First-principles data

Compound  Symmetry  Case  Theory  Remark  Result  experiment
Sb3 Sr1  C2/m  -  PBEsol  -  volume 32.2 Å³ per atom  -
Ag1 In1 Se3 Zn1  Cm  using the AgCdInSe₃ cell parameters  r2SCAN  -  mean NN distance 2.561 Å; mean distance between the zinc site and the 4 closest atoms 2.536 Å  -
Ir1 Sc1 Sn1  F4̄3m  -  HSE06  -  C44 31.34 GPa; polycrystalline Poisson's ratio ν (Hill average) 0.368; longitudinal acoustic velocity (polycrystalline average) 4.376 km s⁻¹; shear sound speed (polycrystalline) 2.000 km s⁻¹; Debye temperature from elastic wave velocities 242.7 K  -
Mg1 Pd2 Zn1  P4/mmm  -  SevenNet-0 (machine-learned potential)  doubtful: it relaxed to a cell whose proportions differ from the given one's by over 8%  ΔHf -0.68 eV per atom  -
Cd3 S3 Se2 Zn2  R3m  -  r²SCAN+D4  -  directional harmonic mean hole mass ⟨1/mh*⟩⁻¹ 0.388 m_0  -
Cd1 Pt2 Si2  C2/m  -  r²SCAN-L  doubtful: it includes the strain energy of another functional's geometry  ΔHf -0.43 eV per atom  -
As1 B4 P1 Sb2  I4̄2m  -1.5% (001) biaxial strain  TM  -  theoretical lowest direct bandgap 0.746 eV  -
CsVOBr4  C2  -  HSE06  -  volume 35.0 Å³ per atom  -
Ga2Te3  I41md  -0.75% biaxial strain in the (001) plane  PET-MAD-S 1.6 (machine-learned potential)  -  volume 34.9 Å³ per atom  -
Al3 Fe1 Ir2  P4/mmm  -  HISS  -  magnetic moment per atom 0.01 μB/atom  -
beta-MgCl2  P-3m1  -  LDA  -  volume 20.6 Å³ per atom  volume = 22.68 Å³/atom (diffraction)
CdZn3O4  R3m  -1.6% biaxial strain in the (11-20) plane  r²SCAN+D3(BJ)-ATM  -  volume 12.5 Å³ per atom  -